First-principles data

Task: estimate the hybrid DFT (HSE06) result for TaSbO5 (space group C2/c).
Answer: theoretical band gap 4.40 eV

Q: What does DFT (r2SCAN) give for VNi15Ge4 (space group P4/mmm, no. 123)?
A: The magnetic moment is 0.00 μB/atom.

Q: What does DFT (r2SCAN) give for Ta3AlB8 (space group P6/mmm)?
A: The theoretical band gap is 0.00 eV.

Task: estimate the DFT (r2SCAN) result for Sc4N (space group C2/c).
Answer: bulk modulus 77 GPa

Task: estimate the DFT-PBEsol result for rock salt LaBi.
Answer: mean surface energy of the equilibrium shape 0.541 J/m², share of the equilibrium shape on its main form of face 100 %, flatness of the equilibrium shape 1, elongation of the equilibrium shape 1, sphericity of the equilibrium shape 0.81 and formation energy of a 5 nm particle -0.886 eV per atom

Q: What does DFT (r2SCAN) give for Sc5Si3 (space group P63/mcm)?
A: The shear modulus is 77 GPa and the Young's modulus is 180 GPa.

Q: What does DFT (r2SCAN) give for TmCuS2 (space group Pnma, no. 62)?
A: The density is 6.17 g/cm³ and the energy above competing phases is -16 meV/atom.

Task: estimate the r2SCANh result for Ca12Bi8Ge11SiO48 (space group I-4).
Answer: volume 13.5 Å³/atom

Q: What does hybrid DFT (HSE06) give for GaCr4S8 (space group F-43m)?
A: The theoretical band gap is 0.00 eV.

Q: What does DFT (r2SCAN) give for ScRhSi (space group Pnma, no. 62)?
A: The bulk modulus is 159 GPa.

Task: estimate the r2SCAN+rVV10 result for Sc4InSe6 (space group Cmcm, no. 63).
Answer: theoretical band gap 0.00 eV

Task: estimate the DFT (r2SCAN) result for the (310) surface of V5GeSi2 (space group I4/mcm).
Answer: surface energy 2.44 J/m2

Task: estimate the DFT (r2SCAN) result for ZrIr7 (space group Fm-3m).
Answer: magnetic moment 0.00 μB/atom

Q: What does DFT (r2SCAN) give for Ag2GaBS4 (space group I-4, no. 82)?
A: The density is 4.69 g/cm³, the energy above competing phases is 20 meV/atom and the cohesive energy is 3.81 eV/atom.

Task: estimate the DFT (r2SCAN) result for the (100) BaPd3Ag2 surface (space group Cmmm, no. 65).
Answer: work function 3.67 eV

Q: What does r2SCAN+rVV10 give for Ga7Te10 (space group R32, no. 155)?
A: The density is 5.48 g/cm³, the energy above competing phases is -2 meV/atom and the cohesive energy is 3.11 eV/atom.

Task: estimate the HSE06 with spin-orbit coupling result for Cu2ZnGeTe3S (space group Cm, no. 8).
Answer: band gap with spin-orbit coupling in HSE06 0.37 eV, split-off energy of the valence edge in HSE06 0.525 eV, spin splitting at the valence edge in HSE06 65 meV, linear coefficient of the valence edge's spin splitting in HSE06 1.01 eV Å, share of Rashba's pattern in the valence edge's spins in HSE06 90 % and share of the valence edge's spins on one axis in HSE06 50 %

Task: estimate the DFT (r2SCAN) result for Fe5Ge2 (space group C2/m, no. 12).
Answer: bulk modulus 144 GPa

Q: What does DFT (r2SCAN) give for RuAsTe (space group P21/c)?
A: The formation energy is -0.48 eV/atom.

Task: estimate the DFT (r2SCAN) result for AgGaTeSe (space group I212121, no. 24).
Answer: density 5.76 g/cm³, energy above competing phases 13 meV/atom and cohesive energy 3.05 eV/atom

Q: What does r2SCAN+rVV10 give for alumotantite (AlTaO4)?
A: The theoretical least direct gap is 3.96 eV.

Task: estimate the DFT (r2SCAN) result for the (102) surface of ZnGa2GeN4 (space group I-42m).
Answer: ionization potential 5.56 eV

Q: What does DFT (r2SCAN) give for L12 Mn3Sb (space group Pm-3m, no. 221)?
A: The formation energy is -0.07 eV/atom.

Task: estimate the DFT (r2SCAN) result for Pt3GaB (space group R32).
Answer: magnetic moment 0.00 μB/atom

Q: What does r2SCAN+rVV10 give for Ni in an interstitial position (Ni_i) in Sc3SbTe3 (space group I4132, no. 214)?
A: The binding energy of one added Ni atom is 0.10 eV, the volume that one added Ni atom takes up is 11.0 Å³ and the change of the cell's net moment with one Ni atom added is 0.00 μB.

Q: What does r2SCAN+rVV10 give for BiSc6Se4 (space group Cmcm)?
A: The shear modulus is 35 GPa and the Young's modulus is 91 GPa.

Task: estimate the DFT (r2SCAN) result for Ra2HoAsO6 (space group Fm-3m, no. 225).
Answer: density 9.22 g/cm³ and energy above competing phases 92 meV/atom

Task: estimate the PBEsol ΔSCF, scaled to measurement result for TlSrVO4 (space group P212121, no. 19).
Answer: estimated energy of Ce³⁺'s lowest 4f-5d absorption 3.34 eV

Q: What does DFT (r2SCAN) give for TiRhZn (space group P-3m1, no. 164)?
A: The bulk modulus is 172 GPa.

Task: estimate the DFT (r2SCAN) result for NaGeTaO5 (space group C2/c, no. 15).
Answer: hole self-trapping energy 1.188 eV and depth of the self-trapped hole's level 2.86 eV

Task: estimate the DFT (r2SCAN) result for V4CrRu (space group Cmmm).
Answer: bulk modulus 239 GPa

Q: What does DFT (r2SCAN) give for Ca3Mg (space group P4/mmm, no. 123)?
A: The bulk modulus is 21 GPa.